Computed values

Within HSE06, on the structure from r²SCAN+rVV10, SrGe5(P2Se6)3 [Pc] is found to have an electronic permittivity in HSE06 of 7.65.

Within HSE06, on the structure from r²SCAN+D4, germanium(II) telluride (GeTe) [Cmc2$_1$, orthorhombic] is found to have an electronic permittivity in HSE06 of 29.09. Experiment gives GeTe (R3m) an electronic permittivity of 36 (295 K).

GdFe3O6 [P21/c] was studied in HSE06, on the structure from r²SCAN, where its electronic permittivity in HSE06 equals 5.26.

Within HSE06, on the structure from r²SCAN, La$_3$Ge$_6$N$_{11}$ [P4bm, tetragonal] is found to have an electronic permittivity in HSE06 of 5.22.

selenious anhydride (SeO$_2$) [P4$_1$2$_1$2, tetragonal] was studied in HSE06, on the structure from r²SCAN+rVV10, where its electronic permittivity in HSE06 equals 4.45.

SiBC$_2$ [F$\bar{4}$3m, cubic] was studied in HSE06, on the structure from r²SCAN, where its electronic permittivity in HSE06 equals 4.47.

TiO(SeO3) [Pc] was studied in HSE06, on the structure from r²SCAN+rVV10, where its electronic permittivity in HSE06 equals 4.29.

Within HSE06, on the structure from r²SCAN, Li2WO4 [P2/c] is found to have an electronic permittivity in HSE06 of 3.54.

Within HSE06, on the structure from r²SCANh, ScAl7P8 [P-4m2] is found to have an electronic permittivity in HSE06 of 7.33.

rhombohedral germanium(II) selenide was studied in HSE06, on the structure from r²SCAN+rVV10, where its electronic permittivity in HSE06 equals 21.94.

Within HSE06, on the structure from r²SCAN, ZnBaCl$_2$F$_2$ [Cmc2$_1$, orthorhombic] is found to have an electronic permittivity in HSE06 of 2.83.

Within HSE06, on the structure from r²SCAN, OI-titanium(IV) oxide is found to have an electronic permittivity in HSE06 of 6.54. Experimentally, TiO2 (rutile, P42/mnm) has an electronic permittivity of 7.

Ca2Zr3O8 [C2/m] was studied in HSE06, on the structure from r²SCAN, where its electronic permittivity in HSE06 equals 3.52.

Fe$_2$BiGdO$_6$ [P2$_1$/m, monoclinic] was studied in HSE06, on the structure from r²SCAN, where its electronic permittivity in HSE06 equals 5.96.

Within HSE06, on the structure from r²SCAN+rVV10, Li3Ti4Pt4In3Sn [R3m] is found to have an electronic permittivity in HSE06 of 18.24.

Within HSE06, on the structure from r²SCAN, vanadium dioxide fluoride (VO$_2$F) [P2$_1$/c, monoclinic] is found to have an electronic permittivity in HSE06 of 3.68.

Ca2Ti3O8 [C2/m] was studied in HSE06, on the structure from r²SCAN, where its electronic permittivity in HSE06 equals 4.07.

V$_4$Nb$_2$O$_9$ [P$\bar{3}$c1, trigonal] was studied in HSE06, on the structure from r²SCAN+U, where its electronic permittivity in HSE06 equals 10.00.

silver tantalate (AgTaO$_3$) [R$\bar{3}$c, rhombohedral] was studied in HSE06, on the structure from r²SCAN, where its electronic permittivity in HSE06 equals 5.32.

Lu2GeO5 [Pnnm] was studied in HSE06, on the structure from r²SCANh, where its electronic permittivity in HSE06 equals 2.93.

Pb2TiVO6 [P4mm] was studied in HSE06, on the structure from r²SCAN+U, where its electronic permittivity in HSE06 equals 5.37.

VCrMnO$_6$ [P$\bar{4}$2$_1$m, tetragonal] was studied in HSE06, on the structure from r²SCAN+U, where its electronic permittivity in HSE06 equals 8.49.

Within HSE06, on the structure from r²SCAN, Ta$_3$GdO$_6$ [P6$_3$22, hexagonal] is found to have an electronic permittivity in HSE06 of 7.32.

Ruddlesden–Popper Ti$_2$Sr$_3$O$_7$ [I4/mmm, tetragonal] was studied in HSE06, on the structure from r²SCAN, where its electronic permittivity in HSE06 equals 4.51. In the lab, it shows an electronic permittivity of 4.7 (powder, infrared reflectivity fit).

Within HSE06, on the structure from r²SCAN+rVV10, AuIr$_9$Zr$_{10}$Ge$_2$Sb$_8$ [Cm, monoclinic] is found to have an electronic permittivity in HSE06 of 14.15.

Within HSE06, on the structure from r²SCAN, K2Ti2O5 [C2/m] is found to have an electronic permittivity in HSE06 of 3.16.

SnCaTe$_2$ [C2/m, monoclinic] was studied in HSE06, on the structure from r²SCAN+rVV10, where its electronic permittivity in HSE06 equals 12.54.

Within HSE06, on the structure from r²SCAN+rVV10, MoWTiO$_8$ [P2$_1$, monoclinic] is found to have an electronic permittivity in HSE06 of 5.43.

Within HSE06, on the structure from r²SCAN, ZnCdGe$_2$As$_4$ [I$\bar{4}$, tetragonal] is found to have an electronic permittivity in HSE06 of 12.54.

1T-zirconium disulphide [P$\bar{3}$m1, trigonal] was studied in HSE06, on the structure from r²SCAN+rVV10, where its electronic permittivity in HSE06 equals 7.34. In the lab, it shows an electronic permittivity of 9.23 (CdI2 type, in the basal plane, 298 K, infrared reflectance).

Within HSE06, on the structure from r²SCAN+rVV10, IrAsS [Pbca, orthorhombic] is found to have an electronic permittivity in HSE06 of 12.55.

Within HSE06, on the structure from r²SCAN, calcium metaniobate (CaNb$_2$O$_6$) [C2/m, monoclinic] is found to have an electronic permittivity in HSE06 of 3.75.